First-principles data

Formula & Symmetry & Case & Method & Remark & Volume [Å^3/atom] & lab value \\
\hline
willemite-II Si3N4 & I-43d & - & TPSS & - & 9.7 & Si3N4 (P63/m): volume = 10.39 Å³/atom (200 K, diffraction) \\
As$_{3}$RbZn$_{4}$ & P4/mmm, tetragonal & +1.5% (001) biaxial strain & r2SCAN meta-GGA & - & 22.9 & unstrained As3RbZn4 (P4/mmm): volume = 22.52 Å³/atom (200 K, diffraction) \\
GeO$_{6}$Si$_{2}$ & C222, orthorhombic & P = 3 GPa & rigid-ion Morse (force field) & - & 14.6 & - \\
AlGa$_{2}$P$_{3}$ & C222, orthorhombic & -1.5% (010) biaxial strain & GGA-PBE & - & 20.5 & - \\
AlCu & P$\bar{6}$m2, hexagonal & - & GGA-PBE & - & 13.8 & AlCu (C2/m): volume = 14.03 Å³/atom (diffraction) \\
Pt$_{2}$Sb$_{2}$SnTe$_{6}$ & R3m, rhombohedral & - & rev-vdW-DF2 & - & 27.6 & - \\
CGa$_{3}$Sc & Pm$\bar{3}$m, cubic & - & DFT-LDA & - & 15.5 & - \\
MgO$_{4}$Zn$_{3}$ & Cm, monoclinic & Cm-type order, 46% pairs of dissimilar atoms & GGA-PBE & - & 12.3 & - \\
Al$_{3}$C$_{5}$Hf$_{3}$ & P6$_{3}$/mmc, hexagonal & +0.5% (0001) biaxial strain & GGA-PBEsol & - & 11.8 & - \\
tetragonal FLaO & - & -3.6% uniaxial deformation along [110] & MACE-MPA-0 (machine-learned potential) & - & 16.1 & unstrained FLaO (P4/nmm): volume = 16.32 Å³/atom (diffraction) \\
Ga$_{2}$In$_{3}$N$_{6}$Sc & C2/m, monoclinic & +3% uniaxial deformation along [001] & MACE-MPA-0 (machine-learned potential) & - & 11.8 & - \\
Au$_{2}$FeNi & P4/mmm, tetragonal & - & PET-OMat-S (machine-learned potential) & not the ground state & 14.8 & - \\
HfO$_{4}$Si & F$\bar{4}$3m, cubic & - & GGA-PBE & - & 23.0 & HfO4Si (I41/amd): volume = 10.73 Å³/atom (diffraction) \\
rock salt SeSr & Fm$\bar{3}$m, cubic & - & PET-MAD-S 1.6+D3(BJ) (machine-learned potential) & - & 30.3 & volume = 30.23 Å³/atom (diffraction) \\
Ag$_{3}$O$_{4}$V & C2/c, monoclinic & - & PET-OMAD-S+D3(BJ) (machine-learned potential) & - & 13.4 & volume = 14.55 Å³/atom (153 K, diffraction) \\
cubic perovskite BaO$_{3}$Ti & - & - & r2SCAN meta-GGA & - & 12.9 & volume = 13.14 Å³/atom (298 K, diffraction) \\
Ga2TeS & R-3m & - & r2SCAN meta-GGA & - & 21.4 & - \\
C$_{5}$Nb$_{2}$V$_{2}$W & R$\bar{3}$m, rhombohedral & - & MACE-MPA-0 (machine-learned potential) & - & 10.3 & - \\
CoZnTe2 & P3m1 & +1.5% biaxial strain in the (11-20) plane & GGA-PBE & - & 27.5 & - \\
SbNbTe4 & Cmmm & - & GGA-PBEsol & - & 32.5 & - \\
AlGaO$_{3}$ & Cm, monoclinic & +1% (001) biaxial strain & GGA-PBEsol & - & 10.1 & - \\
CN$_{2}$NbTi$_{2}$ & Amm2, orthorhombic & -1% (100) biaxial strain & PET-OMAD-S (machine-learned potential) & - & 9.8 & - \\
Ge$_{4}$SSe$_{2}$Te & Pm, monoclinic & -1.5% uniaxial deformation along [100] & r2SCAN+rVV10 & - & 24.1 & - \\
MoO$_{5}$Si & Amm2, orthorhombic & - & GGA-PBEsol & - & 11.2 & - \\